formula; space group; system; theory; volume [Å3/atom]; experiment
Mg2Zn4S5Se; No. 25; -; MACE-MPA-0 (machine-learned potential); 17; -
Lu2SnSe; R-3m; -; DFT (LDA); 23; -
WS2; R-3m; -; HSE06+D3(BJ); 16; WS2 (R3m): volume = 17.74 Å³/atom (diffraction)
RbVF6; No. 166; -; DFT (LDA); 14; -
LiO; P-62m; +1% uniaxial strain along [1-100]; DFT (LDA); 8; unstrained LiO (P63/mmc): volume = 8.47 Å³/atom (diffraction)
B-type Sc2O3; C2/m; -; DFT-PBEsol; 11; Sc2O3 (Ia-3): volume = 11.80 Å³/atom (diffraction)
Cd2ZnO3; Cc; at 5 GPa; BEEF-vdW; 15; -
Pb2BiNbO6; No. 123; -; DFT-PBEsol; 15; -
SrBi2O4; R-3m; +1.5% uniaxial strain along [11-20]; PBEsol+D3(BJ); 19; -
Cd6Te3S2Se; Cm; -; Stillinger-Weber (force field); 30; -
Sc6YN7; No. 139; -; hybrid DFT (HSE06); 12; -
barium hexafluorotitanate; No. 225; -; revTPSS; 23; -
zinc-blende BeS; F-43m; -; hybrid DFT (HSE06); 14; -
BF2; No. 14; at 1 GPa; r²SCAN+D3(BJ); 12; BF2 (P21/c) at ambient pressure: volume = 14.07 Å³/atom (diffraction)
ordered Pd2Si0.5Ge0.5; No. 74; -; DFT (r2SCAN); 15; -
Li2O; P42/mnm; started as P42/mnm; PET-OMat-S (machine-learned potential); 10; Li2O (Fm-3m): volume = 8.22 Å³/atom (diffraction)